Formula  Symmetry  Case  Method  Theoretical electronic band gap [eV]  experiment
orthorhombic SbAlN$_2$  Pmc2$_1$  -  HSE06@PBE  1.8  -
tetragonal sodium magnesium zinc arsenide (Na$_2$MgZnAs$_2$)  P$\bar{4}$m2  (001) plane strained biaxially by -1%  HSE06@PBE  1.3  -
monoclinic indium gallium aluminum nitride (InGa$_2$Al$_3$N$_6$)  Cm  -  PW91  2.0  -
xenotime-type LuPO$_4$  -  15 GPa  PBE0@PBE  9.5  LuPO4 (I41/amd) at ambient pressure: optical gap = 8.6 eV (host exciton creation energy)
monoclinic ordered Si$_{2.5}$Ge$_{0.5}$N$_4$  Pm  (001) plane strained biaxially by -1.5%  HSE06@PBE  5.6  -
tetragonal CsSrBrCl$_2$  P4/mmm  -  DFT (PBE)  4.6  -
monoclinic ordered In$_{0.2}$Al$_{0.8}$Sb  Cm  fixed InGa$_4$Sb$_5$ cell  SCAN  1.2  -
trigonal ordered MgS$_{0.5}$Te$_{0.5}$  P3m1  (0001) plane strained biaxially by +2%  HSEsol  2.5  -
orthorhombic hafnium oxide (HfO$_2$)  Pca2$_1$  -  HSE06@PBE  6.2  HfO2 (amorphous): band gap = 5.7 eV (electron energy loss spectroscopy)
monoclinic scandium indium nitride (Sc$_5$In$_2$N$_7$)  C2/m  -  DFT-LDA  0.8  -
monoclinic intermetallic Co$_5$Pd$_3$  Pm  -  r2SCAN meta-GGA  0.0  -
monoclinic AlB$_2$N$_3$  Cc  -  r2SCAN meta-GGA  3.9  -
orthorhombic sodium iron oxide (Na$_2$FeO$_3$)  Cmc2$_1$  -  DFT (PBEsol)  0.2  -
monoclinic Mg$_6$S$_2$SeTe$_3$  Cm  -  DFT-LDA  2.0  -
ZnCdTe2  P-4m2  -  PBE0  2.6  -
cubic perovskite LaAlO$_3$  -  -  GW (G₀W₀@PBE)  4.8  LaAlO3 (R-3c): band gap = 5.6 eV (single crystal, optical measurement)